Simulation summary

zinc-blende SiGe in F-43m by GGA-PBE => volume 21.9 Å^3/atom
paraelectric Ta2Bi2SrO9 in I4/mmm by r²SCAN => volume 13.5 Å^3/atom; vs observed: volume = 13.85 Å³/atom (diffraction)
alpha-SnO in P4/nmm by PBE+D3(BJ) => volume 17.4 Å^3/atom; vs observed: volume = 17.48 Å³/atom (diffraction)
BiAg3 in P-6m2 by GGA-PBEsol => volume 20.7 Å^3/atom
WTi4C5 in R-3m, uniaxial strain ∥ [0001]: -1% by SevenNet-0 (machine-learned potential) => volume 10.2 Å^3/atom
beta-quartz GeO2 in P6222 by GGA-PBE => volume 16.8 Å^3/atom; vs observed: GeO2 (P42/mnm): volume = 9.21 Å³/atom (diffraction)
LaCuOSe in P4/nmm, -2% biaxial strain in the (110) plane by GGA-PBE => volume 17.9 Å^3/atom; vs observed: unstrained LaCuOSe (P4/nmm): volume = 18.19 Å³/atom (diffraction)
Zr4Cr2C3N3 in P4mm, spins alternating (100) planes by GGA-PBE => volume 11.6 Å^3/atom
FeMg3Si2O8 in Pmc21, (001) plane strained biaxially by +2% by r²SCAN => volume 10.7 Å^3/atom
Sn3Ge in P3m1 by vdW-DF => volume 35.9 Å^3/atom
HgNa3 in Fm-3m, at 6 GPa by rVV10 => volume 22.1 Å^3/atom
NbZrN2 in P4/mmm, (001) plane strained biaxially by +1.2% by r²SCAN => volume 11.6 Å^3/atom
Nb2PbLi2O7 in I4/mmm by GGA-PBE => volume 12.4 Å^3/atom
MoWHf2Si8 in Cmm2 by LDA => volume 14.3 Å^3/atom
Fe2MnSi in R-3m, (11-20) plane strained biaxially by -3% by GGA-PBE (remark: doubtful) => volume 10.5 Å^3/atom; vs observed: unstrained Fe2MnSi (Fm-3m): volume = 10.92 Å³/atom (diffraction)
ZnMgTe2 in P3m1, (0001) plane strained biaxially by -1.2% by PBE+D3 => volume 30.3 Å^3/atom